Computed values

We ran GGA-PBE on Ta₂Nb₂CN₃ (P6̄m2) (+1.6% biaxial strain in the (0001) plane, other dimensions held) (remark: doubtful) and found that its density of electronic states g(E) within roughly 0.2 eV on either side of the Fermi level is 0.403 states/eV per atom and its strain energy is 10.78 meV/atom.
We ran GGA-PBEsol on SnSiO₄ (Pmn2₁) and found that its orientationally averaged effective hole mass (harmonic average) is 1.546 m_0.
When Ti2TaW3 (P3m1) (-0.8% biaxial strain in the (0001) plane) is calculated with EAM (force field), the strain energy is 2.567 meV/atom and the average of the two in-plane principal stresses (tension taken as positive) is -3.061 GPa.
We ran GGA-PBE on Nb₄AsP₃ (C2) and found that its lattice parameter a is 4.775 Å, its lattice parameter b is 11.50 Å, its lattice parameter c is 4.775 Å, its mass per unit volume is 6.832 g/cm3 and its average distance from each atom to its closest neighbor is 2.547 Å.
We ran r²SCAN+D3(BJ) on HfZrS₄ (P1) and found that its ΔH_f is -1.88 eV/atom.
Experimentally, AgMg (Pm-3m) has a bulk modulus of 66.2 GPa (single crystal, 250 K, adiabatic). We ran SevenNet-0 (machine-learned potential) on B2 AgMg (Pm3̄m) and found that its bulk modulus B is 59 GPa.
We ran r²SCAN on B2 AlCo and found that its density of electronic states g(E) within roughly 0.2 eV on either side of the Fermi level is 0.360 states/eV per atom and its mean Fermi speed is 3.276 10⁵ m/s.
When Zr₃Sn (Fm3̄m) (on the lattice of Ti3Sn) is calculated with GGA-PBEsol (remark: without LO-TO splitting), the top zone-centre optical mode is 247 cm⁻¹.
When GaNbC₂ (P6₃mc) is calculated with GGA-PBEsol, the mass per unit volume is 5.816 g/cm3, the average distance from each atom to its closest neighbor is 2.012 Å, the lattice parameter a is 3.385 Å, the lattice parameter c is 10.74 Å and the average Nb-site bond length (4 nearest neighbors) is 2.047 Å.
We ran GGA-PBEsol on Ti₂SnMoS₈ (C2/m) and found that its density of electronic states g(E) within roughly 0.4 eV on either side of the Fermi level is 0.407 states/eV per atom.
When Ga2Al2PAs3 (Cm) (+1% uniaxial strain along [100]) is calculated with MACE-MPA-0 (machine-learned potential), the average volume per atom is 22.9 A^3/atom.
We ran GGA-PBEsol on spinel cobalt rhodite and found that its net spin moment is 0.00 μB/atom.